BPtRe5 [Cmcm] by DFT (r2SCAN) => density 20.09 g/cc, decomposition energy (negative if stable) 183 meV per atom, energy of cohesion 7.05 eV per atom, electronic DOS g(EF) 0.68 per eV per atom
1T-Se2Ti, (0001) face by r2SCAN+rVV10 => work function 5.54 eV
H3La2N3 [C2/m], compare: mixture by LDA against the same mixture relaxed again => E(compound) − E(competing-phase mixture) in DFT-LDA -13 meV per atom
NiO4RbV [R-3] by r2SCAN+U => magnetic moment per atom 0.00 μ_B/atom
AlCo2Fe [P4/mmm], (100) face by DFT (r2SCAN) => γ_surf 2.49 J/m^2
AlN4Sc4Zr [P63/mmc] by r2SCAN+rVV10 => magnetic moment per atom 0.00 μ_B/atom
K3DyMgHfO6 [P6322] by hybrid DFT (HSE06) => ΔHf -2.65 eV per atom
ErInZn [P63mc] by DFT (r2SCAN) => ΔHf -0.57 eV per atom
CuMnO2 [C2/m] by DFT (r2SCAN) => K0 129 GPa; vs measured: bulk modulus 116 GPa (monoclinic distorted delafossite, powder, synchrotron XRD in diamond anvil cell)
KTeO3 [Fm-3m] by hybrid DFT (HSE06) => computed E_gap 0.54 eV
O7PbRu2Tl [Imma] by DFT (r2SCAN) => density 8.83 g/cc, decomposition energy (negative if stable) 7 meV per atom, energy of cohesion 4.52 eV per atom, electronic DOS g(EF) 0.40 per eV per atom
CoSb4Sc4 [P-43m] by DFT (r2SCAN) => K0 77 GPa
HfPt6Ag [R-3m] by DFT (r2SCAN) => shear modulus 78 GPa, Young's modulus E 210 GPa
W4O11Te2 [I4/mmm] by DFT (r2SCAN) => ΔHf -1.93 eV per atom
O32Rb32ThTi7 [P1] by r2SCANh => density 4.04 g/cc, decomposition energy (negative if stable) 10 meV per atom
orthorhombic MgSiN2 [Pna21] by DFT (r2SCAN) => magnetic moment per atom 0.00 μ_B/atom